{"formula": "InGaAlN3", "sg": "P3m1", "case": "-0.75% biaxial strain in the (0001) plane", "xc": "GLLB-SC", "computed smallest valence-to-conduction band gap at the same k-point [eV]": 1.619}
{"formula": "InS", "sg": "P-6m2", "case": "+3% biaxial strain in the (0001) plane, other dimensions held", "xc": "LDA", "lowest q = 0 optical phonon frequency ν_opt (minus sign if imaginary) [1/cm]": 20.43}
{"formula": "MnSe (manganese(II) selenide)", "sg": "R-3m", "case": "+2% biaxial strain in the (0001) plane", "xc": "MACE-MPA-0 (machine-learned potential)", "elastic strain energy [meV atom⁻¹]": 4.850, "mean biaxial stress (tension positive) [GPa]": 1.929}
{"formula": "Ga3PAsSb", "sg": "P3m1", "case": "+1.5% biaxial strain in the (0001) plane", "xc": "PBEsol", "a-axis length [Å]": 4.118, "cell parameter along the c axis [Å]": 9.897, "mass density [g cm⁻³]": 4.990, "average distance from each atom to its closest neighbor [Å]": 2.443, "minimum distance from Ga to its nearest neighbors [Å]": 2.364, "longest Ga–neighbour distance in the first coordination sphere [Å]": 2.645}
{"formula": "W3O8", "sg": "Cmmm", "case": "+1.5% biaxial strain in the (001) plane, other dimensions held", "xc": "PBE", "average distance from each atom to its closest neighbor [Å]": 1.933, "minimum distance from W to its nearest neighbors [Å]": 1.907, "longest W–neighbour distance in the first coordination sphere [Å]": 2.170}
{"formula": "Hg2SSe", "sg": "P3m1", "xc": "LDA", "bulk modulus [GPa]": 61}
{"formula": "RuW7", "sg": "Im-3m", "xc": "PBE", "DOS near EF (about ±0.2 eV) [states/eV per atom]": 0.723}
{"formula": "ordered Mg0.5Hg0.25Zn0.25Te", "sg": "Cm", "xc": "PBEsol", "lowest q = 0 optical phonon frequency ν_opt (minus sign if imaginary) [1/cm]": 25.03}
{"formula": "SnMgO2", "sg": "P4mm", "xc": "HSE06@PBE", "computed bandgap [eV]": 2.24}
{"formula": "V5B2Si", "sg": "I4/mcm", "case": "-2% uniaxial strain along [001]", "lab value": "unstrained V5B2Si (I4/mcm): volume = 11.38 Å³/atom (diffraction)", "xc": "r2SCAN", "cell volume per atom [A^3/atom]": 11.0}
{"formula": "Si3C", "sg": "P-4m2", "xc": "SevenNet-0 (machine-learned potential)", "remark": "doubtful: it relaxed to a cell whose proportions differ from the given one's by over 8%", "lowest q = 0 optical phonon frequency ν_opt (minus sign if imaginary) [1/cm]": 222.4}
{"formula": "AuCuSn2", "sg": "P3m1", "xc": "PET-OMat-S (machine-learned potential)", "lowest q = 0 optical phonon frequency ν_opt (minus sign if imaginary) [1/cm]": 31.83}
{"formula": "ZrSi2O6", "sg": "C2", "xc": "PBE", "average distance from the Zr site to its 4 nearest neighbors [Å]": 1.962}
{"formula": "ordered ZnS0.5Se0.5", "sg": "P3m1", "case": "+0.75% biaxial strain in the (0001) plane", "xc": "Stillinger-Weber (force field)", "elastic strain energy [meV atom⁻¹]": 1.001, "mean biaxial stress (tension positive) [GPa]": 1.008}
{"formula": "H2NiSO5", "sg": "C2/c", "xc": "PBE", "total magnetic moment per atom [μB/atom]": 0.22}
{"formula": "half-Heusler NbCoSn", "case": "+0.75% biaxial strain in the (001) plane", "xc": "PET-OMat-S+D3(BJ) (machine-learned potential)", "elastic strain energy [meV atom⁻¹]": 1.932, "mean biaxial stress (tension positive) [GPa]": 2.399}
{"formula": "ScAlO3", "sg": "R3c", "case": "+0.8% biaxial strain in the (0001) plane", "lab value": "unstrained ScAlO3 (Pnma): volume = 9.30 Å³/atom (283 K, diffraction)", "xc": "PBEsol", "cell volume per atom [A^3/atom]": 9.9}
{"formula": "Nb3VC2", "sg": "P3m1", "case": "+2.4% shear strain between [0001] and [11-20]", "xc": "PBE", "elastic strain energy [meV atom⁻¹]": 0.313, "tangential stress [GPa]": 0.851}
{"formula": "GaInAsBi", "sg": "R3m", "xc": "PBEsol+D3(BJ)", "E_form [eV/atom]": -0.02}
{"formula": "Cd3GaC", "sg": "Pm-3m", "xc": "LDA", "remark": "without LO-TO splitting", "highest optical phonon frequency at Γ [1/cm]": 454}
{"formula": "SnSiO4", "sg": "Cmmm", "xc": "HSE06", "computed bandgap [eV]": 3.78}
{"formula": "Fe7Si4", "sg": "P-6m2", "case": "on the lattice of Fe7Ge4", "xc": "PBE", "average distance from each atom to its closest neighbor [Å]": 2.381, "mean first-shell distance ⟨R⟩ for the Si site [Å]": 2.557}
{"formula": "Ga3P2As", "sg": "P3m1", "case": "+3% shear strain between [11-20] and [0001]", "xc": "GLLB-SC", "conduction-band effective mass [m_e]": 0.19}
{"formula": "KCu2NbSe4", "sg": "Ama2", "lab value": "volume = 25.42 Å³/atom (diffraction)", "xc": "PBE", "cell volume per atom [A^3/atom]": 26.8}
{"formula": "ordered CuS0.5Se0.5", "sg": "R3m", "xc": "PBEsol", "computed bandgap [eV]": 0.00}
{"formula": "ordered TiS0.5Se1.5", "sg": "P3m1", "xc": "rev-vdW-DF2", "cell volume per atom [A^3/atom]": 21.5}
{"formula": "SrSnO2", "sg": "R3m", "xc": "PET-MAD-S 1.6 (machine-learned potential)", "cell volume per atom [A^3/atom]": 18.6}
{"formula": "HfW4NbC6", "sg": "P3m1", "xc": "WC", "cell volume per atom [A^3/atom]": 10.7}
{"formula": "Sn (tin)", "sg": "Imma", "case": "-3% biaxial strain in the (001) plane", "lab value": "unstrained Sn (I41/amd): volume = 27.06 Å³/atom (298 K, diffraction)", "xc": "GFN1-xTB (tight binding)", "remark": "doubtful", "cell volume per atom [A^3/atom]": 21.3}
{"formula": "Cd4As2Se", "sg": "P-6m2", "xc": "MACE-MPA-0 (machine-learned potential)", "remark": "without LO-TO splitting", "highest optical phonon frequency at Γ [1/cm]": 257}
{"formula": "SrCa2Cr6Ge6", "sg": "Immm", "xc": "PBE", "E_form [eV/atom]": -0.19}
{"formula": "β-lead difluoride", "lab value": "volume = 17.38 Å³/atom (diffraction)", "xc": "CHGNet 0.3.0 (machine-learned potential)", "cell volume per atom [A^3/atom]": 18.0}